Simulation summary

## scheelite-type calcium tungstate
AFQMC on the volume (with the RPA's size correction) results
AFQMC equilibrium volume: 12.93 A^3/atom
AFQMC volume correction: -0.5 %
measured: volume 13.03 Å³/atom (diffraction)

## SiP in R3m
diffusion Monte Carlo on cohesion (with LDA's fixed nodes) results
DMC cohesive energy: 4.18 eV per atom

## NiFe3Si in No. 198
DFT (r2SCAN) results
B0: 186 GPa

## SrTe2 in No. 140
DFT (r2SCAN) results
B0: 35 GPa

## BaSF in No. 64
the RPA on formation and cohesion (on r²SCAN's orbitals) results
RPA energy of formation ΔEf: -2.91 eV per atom
E_coh (RPA): 4.66 eV per atom

## Ga2SiS in No. 122
DFT (r2SCAN) results
net spin moment: 0.0 μB/atom

## GeTe3 in Pmm2
DFT (r2SCAN) results
net spin moment: 0.0 μB/atom

## Cu3Cr4Te8 in Imm2
DFT (r2SCAN) results
enthalpy of formation: -0.4 eV per atom

## GaBe2CuTe4 in No. 121
HSE06+D3 results
calculated band gap: 1.5 eV

## V3CoO8 in No. 45
r²SCAN+U results
mean atomic volume: 12 A^3/atom

## Al2Th3C2(0 0 1) surface in No. 139
DFT (r2SCAN) results
γ_surf: 1.3 J/m²

## ZrNa2TeO6 in No. 148
hybrid DFT (HSE06) results
mean atomic volume: 12 A^3/atom